Calculated properties

1. SrPtIn4 (Cmcm), (1 1 0) slab, t_film = 8.8 Å: PBEsol WF 3.50 eV
2. Nb12Pd3In (Pmmm), neutral Nb vacancy (site 4 of 5), 32-atom cell: HSE06 mean density of states in a window of roughly ±0.4 eV centred on EF 0.784 states/eV per atom
3. lithium aluminum selenide (Pna21), (0 1 0) slab, t_film = 8.3 Å: HSEsol theoretical band gap Eg 3.88 eV; vs experiment: bulk LiAlSe2 (Pna21): band gap = 3.6 eV (powder, optical band gap)
4. LaRhAgGa2 (Cmme), copper dopant on a silver site, site fraction 1/6: SevenNet-l3i5 (machine-learned potential) substitution energy -0.26 eV
5. Ca2Pt3PdGe4 (P-4m2), neutral germanium vacancy (site 1 of 3), 30-site supercell, all Δμ = 0 relative to the elemental phases: AM05 (remark: doubtful: it includes the strain energy of another functional's geometry) defect formation enthalpy ΔHf 1.57 eV
6. Ru2ZnO6 (P42/mnm), iridium dopant on a ruthenium site, site fraction 1/8: r2SCAN lattice parameter a 4.535 Å, lattice parameter c 9.176 Å, mean dopant-site bond length (CN = 6) 1.945 Å, atomic volume change ΔΩ/Ω0 0.140 %
7. CoVS3 (P21/m), (1 0 0) slab, t_film = 17.5 Å: r²SCAN+rVV10 WF 5.84 eV
8. Ga4P2SbAs (Pm): HSE03 theoretical band gap Eg 0.62 eV